DFT results

We ran PET-OMAD-S (machine-learned potential) on As2 Sc2 Se2 Zr1 [Pmmm, No. 47] (remark: without LO-TO splitting) and found that its maximum zone-center phonon frequency (no LO-TO splitting) is 273 cm⁻¹.
When fcc nickel is calculated with r2SCAN meta-GGA, the magnetic moment per atom is 0.73 Bohr magnetons per atom. In experiments on Ni (Fm-3m), the saturation moment per atom is 0.605 μB (absolute saturation).
When silica (SiO$_2$) [P3$_1$21, No. 152] is calculated with DFT (PBEsol), the calculated minimum direct band gap is 6.014 eV. Experimentally, SiO2 (P42/mnm) has an optical gap of 8.75 eV (single crystal, 290 K, optical absorption threshold).
We ran DFT (PBE) on layered hexagonal aluminum nitride and found that its mean clamped-ion dielectric constant is 4.664. Experimentally, AlN (P63mc) has an electronic permittivity of 4.6.
When Nb5 P6 [P6$_3$/mcm, No. 193] is calculated with optB88-vdW, the electronic DOS in a window of about ±0.4 eV centered on the Fermi energy is 0.493 states/eV per atom.
When B1 Hg2 [P4$_2$/mnm, No. 136] is calculated with PET-MAD-S 1.6 (machine-learned potential) (remark: without LO-TO splitting), the maximum zone-center phonon frequency (no LO-TO splitting) is 502 cm⁻¹.
When GST124 (GeSb$_2$Te$_4$) [R$\bar{3}$m, No. 166] (+2% uniaxial strain parallel to [1$\bar{1}$00]) is calculated with DFT (PBEsol), the strain energy E$_s$ is 1.062 meV/atom and the stress along the uniaxial loading direction (positive for tension) is 0.562 GPa.
When a nanosheet of boron arsenide (BAs) is calculated with HSE06@PBE, the ionization potential is 5.11 eV.
When a nanosheet of Ge2 Sb1 Sc1 Se5 (in-plane ε$_{xx}$ = ε$_{yy}$ = +1%) is calculated with DFT (PBEsol), the average distance from each atom to its closest neighbor is 2.736 Å, the thickness between the outermost atoms is 12.84 Å, the smallest first-neighbour distance of selenium is 2.609 Å and the d$_{max}$ from Se to its first coordination shell is 2.979 Å.
When Al [Fm-3m] is calculated with DFT-LDA, the stiffness matrix element C44 is 38.02 GPa, the Poisson's ratio (Voigt–Reuss–Hill average) is 0.310, the longitudinal sound speed in the polycrystalline material is 6.789 km/s, the polycrystalline transverse sound velocity is 3.562 km/s and the Debye temperature from elastic constants is 474.4 K. When it is measured, the C44 is 28.3 GPa (at room temperature, on a single crystal), the Poisson's ratio is 0.345 (isotropic), the longitudinal speed of sound is 6.42 km/s (approximate), the transverse speed of sound is 3.1 km/s (273 K) and the Debye temperature is 398 K (calorimetric, fitted to heat capacity curve).
When monoclinic indium monoselenide ((001) plane strained biaxially by +1.2%) is calculated with PET-MAD-S 1.6+D3(BJ) (machine-learned potential), the strain energy E$_s$ is 1.601 meV/atom and the ⟨σ$_∥$⟩ (tension positive) is 0.775 GPa.
When Hf2 O8 Ti1 V1 [P2, No. 3] is calculated with r2SCAN meta-GGA, the largest atomic spin magnetic moment is 0.967 μB.